{"formula": "Mg2AlNbO6", "sg": "Fm-3m", "xc": "SevenNet-0 (machine-learned potential)", "frequency of the highest optical mode at Γ in the computed cell [cm-1]": 973.9}
{"formula": "Ag2NiO2", "sg": "R-3m", "xc": "r²SCAN", "net magnetic moment μ [μ_B/atom]": 0.21}
{"formula": "cubic BN", "case": "+3.6% uniaxial strain along [111], other dimensions held", "xc": "non-SCC DFTB (tight binding)", "E(ε) − E(0) [meV atom⁻¹]": 14.86, "uniaxial stress σ (positive in tension) [GPa]": 19.12}
{"formula": "BiGaO4", "sg": "Cmmm, orthorhombic", "xc": "HSE", "conduction-band effective mass [m₀]": 0.15}
{"formula": "CdPb3Se4Sn2Te2", "sg": "C2, monoclinic", "xc": "evGW0@r2SCAN", "calculated electronic band gap [eV]": 0.31}
{"formula": "Ga2Ir2La", "sg": "I4/mmm, tetragonal", "xc": "GGA-PBEsol", "enthalpy of formation [eV per atom]": -0.70}
{"formula": "PdAl", "sg": "P213", "case": "+1.5% shear strain between [110] and [001]", "xc": "GGA-PBEsol", "remark": "without LO-TO splitting", "highest-frequency Γ mode without LO–TO splitting [cm-1]": 347}
{"formula": "Ga4Sr3", "sg": "Immm, orthorhombic", "xc": "r²SCAN", "calculated electronic band gap [eV]": 0.00}
{"formula": "K2Li2Te4Ti", "sg": "C222, orthorhombic", "xc": "r²SCAN", "harmonic mean of the directional hole effective masses [m₀]": 0.639}
{"formula": "MgHg4SSeTe3", "sg": "Cm", "xc": "r2SCAN+D3(BJ)-ATM", "calculated electronic band gap [eV]": 0.00}
{"formula": "B3CMn8", "sg": "P422, tetragonal", "xc": "OFR2", "enthalpy of formation [eV per atom]": -0.27}
{"formula": "Cd2O4Pt", "sg": "Pbam, orthorhombic", "xc": "r²SCAN", "remark": "without LO-TO splitting", "highest-frequency Γ mode without LO–TO splitting [cm-1]": 598}
{"formula": "Ge3PbSi2", "sg": "P3m1, trigonal", "xc": "GGA-PBEsol", "atomic volume [Å3/atom]": 24.2}
{"formula": "CuSn", "sg": "P6/mmm, hexagonal", "xc": "DFT-LDA", "atomic volume [Å3/atom]": 18.3, "measured": "CuSn (P63/mmc): volume = 19.33 Å³/atom (diffraction)"}
{"formula": "Ga3Sc4Si5", "sg": "Cm, monoclinic", "xc": "r2SCAN+SOC", "density of states N(E) averaged over approximately E_F ± 0.4 eV [states/eV per atom]": 0.457}
{"formula": "Cu4GeMg2S8Si", "sg": "Pm, monoclinic", "xc": "SevenNet-l3i5 (machine-learned potential)", "atomic volume [Å3/atom]": 19.3}
{"formula": "IrLaYZn", "sg": "F-43m, cubic", "xc": "MACE-MPA-0 (machine-learned potential)", "lowest ω_opt(Γ) (< 0 if imaginary) [cm-1]": 37.01}
{"formula": "AsBrCd2", "sg": "I-42d, tetragonal", "xc": "GGA-PBEsol", "calculated lowest direct band-gap energy E_dir [eV]": 0.536}
{"formula": "TaSn3S4Se4", "sg": "P3m1", "xc": "SevenNet-0 (machine-learned potential)", "remark": "doubtful: it includes the strain energy of another functional's geometry", "enthalpy of formation [eV per atom]": -0.50}
{"formula": "Cl6MgV2", "sg": "C2/m, monoclinic", "xc": "DFT-LDA", "remark": "not the ground state", "highest spin magnetic moment among all atomic sites [μ_B]": 2.598}
{"formula": "Na2P2Th", "sg": "P-3m1, trigonal", "case": "+1.5% uniaxial strain along [0001]", "xc": "r²SCAN", "E(ε) − E(0) [meV atom⁻¹]": 0.905, "uniaxial stress σ (positive in tension) [GPa]": 0.776}
{"formula": "CsNaHgF6", "sg": "P312", "xc": "r2SCAN+SOC", "atomic volume [Å3/atom]": 21.0}
{"formula": "AuTiZr2", "sg": "P4/mmm, tetragonal", "case": "on the lattice of Zr2TiCu", "xc": "r²SCAN", "density of states N(E) averaged over approximately E_F ± 0.2 eV [states/eV per atom]": 0.804, "intraband plasma frequency ω_p (isotropic average) [eV]": 3.588, "unscreened plasma energy in the basal plane [eV]": 3.990, "unscreened plasma frequency along c [eV]": 2.605, "product of resistivity and electron mean free path, averaged over directions [10⁻¹⁶ Ω m²]": 13.31, "ρ_0λ within the basal plane [10⁻¹⁶ Ω m²]": 10.82}
{"formula": "CsKSSb2Se3", "sg": "P1, triclinic", "xc": "GGA-PBEsol", "polycrystalline transverse sound velocity [km s⁻¹]": 1.195, "Debye temperature from elastic constants [K]": 120.7}
{"formula": "Mn4Rh4BiSb3", "sg": "P-43m", "xc": "AM05", "remark": "doubtful: it includes the strain energy of another functional's geometry", "enthalpy of formation [eV per atom]": -0.10}
{"formula": "Cu2O4Si", "sg": "I-42d, tetragonal", "xc": "MACE-MPA-0 (machine-learned potential)", "atomic volume [Å3/atom]": 11.6}
{"formula": "IrLa2", "sg": "P-3m1, trigonal", "xc": "r²SCAN", "atomic volume [Å3/atom]": 35.5}
{"formula": "delafossite CoPdO2", "sg": "R-3m", "xc": "r2SCAN+rVV10", "density of states N(E) averaged over approximately E_F ± 0.2 eV [states/eV per atom]": 0.118}
{"formula": "CoPtSi", "sg": "P4/nmm, tetragonal", "xc": "MACE-MPA-0 (machine-learned potential)", "G_VRH [GPa]": 51.29, "E_VRH [GPa]": 142.5, "C11 [GPa]": 270.0, "C12 [GPa]": 167.6, "C13 [GPa]": 178.5, "C33 [GPa]": 358.7}
{"formula": "B2Ir2LaN", "sg": "I4/mmm, tetragonal", "xc": "GGA-PBEsol", "lowest ω_opt(Γ) (< 0 if imaginary) [cm-1]": 105.7, "phonon-limited basal-plane resistivity at 300 K [μΩ cm]": 17.20, "c-axis resistivity due to electron-phonon scattering at 300 K [μΩ cm]": 16.16, "λ": 0.268, "conduction-electron mean free path at 300 K [nm]": 14.98}
{"formula": "ordered MgS0.4Te0.6", "sg": "I-4m2, tetragonal", "xc": "GGA-PBEsol", "calculated lowest direct band-gap energy E_dir [eV]": 2.230}
{"formula": "Cs2H4Mg", "sg": "I4/mmm, tetragonal", "case": "-1.6% uniaxial strain along [100]", "xc": "AM05", "lowest ω_opt(Γ) (< 0 if imaginary) [cm-1]": 61.32}